compound & space group & system & method & remark & result & observed \\
\hline
tetragonal TiIn3 & I4/mmm, no. 139 & - & HISS & - & atomic volume 20.7 Å³ per atom & - \\
CsCaP & P4/nmm & - & PBEsol & - & ΔEf -0.83 eV per atom & - \\
trigonal ZrMo2Se8 & P-3m1, no. 164 & - & optB88-vdW & - & ΔEf -0.35 eV per atom & - \\
monoclinic MgAlSiN3 & P2_1, no. 4 & - & PBEsol & - & transverse wave speed cT in a polycrystalline solid 5.864 km/s; Debye temperature from elastic wave velocities 883.1 K & - \\
orthorhombic AlBN2 & Pmn2_1, no. 31 & - & PBEsol & - & atomic volume 8.0 Å³ per atom & - \\
L12 VPt3 & - & under uniaxial strain of +2% in the [111] direction & PBEsol+DMFT & - & calculated bandgap 0.00 eV & - \\
tetragonal Nb3W2Al & P4/mmm, no. 123 & - & PET-OMat-S (machine-learned potential) & - & atomic volume 17.2 Å³ per atom & - \\
rhombohedral In2Al2PAs3 & R3m, no. 160 & - & r2SCAN & doubtful & c-axis κ_lat at 300 K 9.587 W m-1 K-1 & - \\
TaVNbRu & P4mm & - & MACE-MPA-0 (machine-learned potential) & - & incompressibility 227 GPa & - \\
hcp Ag & P63/mmc & +2.25% shear strain between [11-20] and [0001] & LDA & without LO-TO splitting & highest Γ-point phonon frequency 183 cm⁻¹ & - \\
monoclinic Mg2Bi2AsP & C2, no. 5 & - & TPSS & doubtful: the cell and its end members may not have kept one structure & mixing energy relative to Mg2AsP3 and Mg2Bi3As in the C2 structure 16.05 meV atom⁻¹ & - \\
monoclinic CaHfSiO5 & C2/c, no. 15 & - & DD-RSH-CAM & - & calculated direct band gap 8.637 eV & - \\
orthorhombic KAuSe & Cmcm, no. 63 & - & optB86b-vdW & - & atomic volume 29.1 Å³ per atom & volume 29.27 Å³/atom (diffraction) \\
MnPtNi4 & Cmmm & -0.75% uniaxial strain along [100] & PBEsol & - & density of states N(E) averaged over approximately EF ± 0.2 eV 1.034 states/eV per atom; spin polarisation near the Fermi level -31.93 %; maximum spin magnetic moment on a single atom 3.260 μB; strain energy 0.377 meV atom⁻¹; uniaxial stress (+ tensile, − compressive) -1.374 GPa & - \\
monoclinic Cd2Hg3STe4 & Cm, no. 8 & under uniaxial strain of -1.6% in the [010] direction & r2SCAN & without LO-TO splitting & highest Γ-point phonon frequency 255 cm⁻¹ & - \\
monoclinic InAlSe2 & Cc, no. 9 & - & PBEsol & doubtful: it relaxed to a cell whose proportions differ from the given one's by over 8% & ⟨ε∞⟩ 10.83; orientationally averaged refractive index in the long-wavelength limit 3.291 & - \\
monoclinic Sc4AlGa3 & Cm, no. 8 & external pressure of 10 GPa & SG4 & - & atomic volume 17.3 Å³ per atom & - \\
cubic YScAgIn & F-43m, no. 216 & - & r2SCAN & - & atomic volume 23.4 Å³ per atom & - \\
tetragonal Sr2AlTaO6 & I4/m, no. 87 & - & r2SCAN & - & min. optical phonon freq. at Γ (imag. as negative) 46.73 cm⁻¹; ⟨ε∞⟩ 4.016; orientationally averaged refractive index in the long-wavelength limit 2.004; linear birefringence (e-ray index minus o-ray index) 0.000 & - \\
tetragonal Mn2P & P4/nmm, no. 129 & in the unit cell of Mn2As & r2SCAN & - & average nearest-neighbour interatomic distance 2.561 Å; ⟨dNN⟩ (P site, 9-fold coordination) 2.638 Å & - \\
tetragonal CuNiZn2 & P4/mmm, no. 123 & - & PBEsol & without LO-TO splitting & highest Γ-point phonon frequency 250 cm⁻¹ & - \\
orthorhombic La4NiGa3 & Pmm2, no. 25 & - & HSE06 & without LO-TO splitting & highest Γ-point phonon frequency 185 cm⁻¹ & - \\
RhIr2Al4 & R-3m & on the lattice of RhCo2Al4 & PBEsol & - & phonon contribution to the basal-plane electrical resistivity at 300 K 8.241 μΩ-cm; e-ph resistivity at 300 K (I ∥ c) 18.29 μΩ-cm; electron-phonon mass enhancement parameter λ 0.357; electronic mean free path at T = 300 K 12.38 nm & - \\
orthorhombic PtAu5 & Cmmm, no. 65 & - & r2SCAN & - & calculated bandgap 0.00 eV & - \\